How well do first-principles methods describe Gd6FeBi2 (P-62m)?

Volume: calculated: r2SCAN 29.08 Å³/atom; r2SCAN+rVV10 28.56 Å³/atom | expt.: 28.40 Å³/atom (190 K, diffraction); 28.46 Å³/atom (250 K, diffraction); 28.43 Å³/atom (170 K, diffraction); 28.26 Å³/atom (135 K, diffraction)